Simulation summary

HgGa2Se2 (space group P-6m2) by r2SCAN+rVV10 -> shear elastic modulus 15 GPa, Young's modulus 38 GPa
TlAs2O6 (space group P-31m) by r2SCAN+rVV10 -> current spin polarization (I_maj − I_min)/(I_maj + I_min) 0.00 %, rms Fermi velocity 4.04 10⁵ m/s, ω_p,min over all directions 2.42 eV, ρλ product 25.6 10⁻¹⁶ Ω m², ρ × λ (best axis) 17.6 10⁻¹⁶ Ω m², ρλ along the worst axis 33.0 10⁻¹⁶ Ω m²
Zr4Mo3Re2Tc3 (space group P-6m2) by DFT (r2SCAN) -> formation energy -0.27 eV per atom
LaYN2 (space group R-3m) by hybrid DFT (HSE06) -> formation energy -1.54 eV per atom
monoclinic WO3 (space group P21/c), (101) surface by DFT (r2SCAN) (remark: perhaps lowered by a distortion) -> surface energy 1.46 J m-2
Mg4Zr3N7 (space group R3) by DFT (r2SCAN) -> electrical resistivity of a square nanowire 8 nm wide at 300 K (r2SCAN) 95.8 μΩ·cm
ZnCoS2 (space group P-4m2), temperature: 300, mass of: Co, mass: 9.0 by Boltzmann equation in r2SCAN+rVV10, with Co's mass set to 9 (remark: without scattering by spins) -> κ_L along b at 300 K (r2SCAN, phonon BTE, modified mass for one element) 32.12 W/m-K, phonon thermal conductivity in the c direction at 300 K from the BTE with r2SCAN force constants and one element assigned a different mass 21.93 W/m-K
MoN2 (space group P-6m2) by DFT (r2SCAN) -> largest principal value of the r2SCAN BTE lattice thermal conductivity tensor at 300 K 181.04 W/m-K
ordered NiGa0.5Al0.5 (space group P-6m2) by DFT (r2SCAN) -> average volume per atom 13.8 Å³ per atom
Sc3HfN4 (space group I4/mmm) by DFT (r2SCAN) -> rms Fermi velocity 8.68 10⁵ m/s, plasma frequency ω_p along a 5.25 eV, plasma frequency for light polarized along b 5.25 eV, ω_p (E ∥ c) 4.74 eV
BaLaY3Si3O13 (space group P-3) by DFT (r2SCAN) -> bulk modulus 131 GPa
Co4Mn19S14 (space group Amm2) by DFT (r2SCAN) -> average volume per atom 19.1 Å³ per atom
Sr4Mn3O10 (space group Cmce) by r2SCAN+U -> formation energy -2.63 eV per atom
Pt7Te6 (space group R-3m) by r2SCAN+D4 -> bulk modulus 64 GPa
NaBa4Be2Zr2B6O18ICl2 (space group P42nm) by DFT (r2SCAN) -> shear elastic modulus 27 GPa, Young's modulus 69 GPa
CuZn2ScO4 (space group P-3m1) by DFT (r2SCAN) -> theoretical VBM–CBM gap 1.64 eV
half-Heusler TaFeSb by hybrid DFT (HSE06) -> theoretical VBM–CBM gap 1.59 eV; vs measured: band gap 0.53 eV (room-temperature FTIR reflectance)
TiRu2O6 (space group P21/c), (11-1) surface by DFT (r2SCAN) -> work function Φ 5.94 eV
TlCuO (space group P21/m) by r2SCAN+U+rVV10 -> BTE-calculated LTC along the a axis at 300 K using r2SCAN+U 0.91 W/m-K, lattice thermal conductivity along the b axis at 300 K (BTE, r2SCAN+U) 0.80 W/m-K, c-axis lattice thermal conductivity at 300 K from the Boltzmann transport equation with r2SCAN+U 0.65 W/m-K, Γ_4ph/Γ_total of heat-carrying phonons at 300 K (r2SCAN+U, BTE) 16.6 %, Λ_50 (r2SCAN+U phonon BTE, 300 K) 10.2 nm, r2SCAN+U BTE mean phonon thermal conductivity at 300 K neglecting phonon-isotope scattering 0.75 W/m-K
Mg17Ga12 (space group I-43m) by DFT (r2SCAN) -> D_calc 3.72 g/cm3, energy relative to competing phases 52 meV/atom, cohesive energy E_c 2.29 eV per atom, Fermi-level density of states 0.32 per eV per atom
15R-zinc sulfide by DFT (r2SCAN) -> formation energy -0.98 eV per atom; vs measured: ZnS (F-43m): formation enthalpy -205.98 kJ/mol, or -1.0674 eV/atom (298 K, more stable of two crystalline forms)
ordered BaGe2Te1.5Se3.5 (space group Cc) by r2SCAN+rVV10 -> formation energy -0.76 eV per atom
Ba4AgHgSnSb (space group R3m) by r2SCAN+rVV10 -> net magnetization 0.00 Bohr magnetons per atom
Li2MgMn3GeAs2 (space group P4/nmm) by DFT (r2SCAN) -> shear elastic modulus 35 GPa, Young's modulus 86 GPa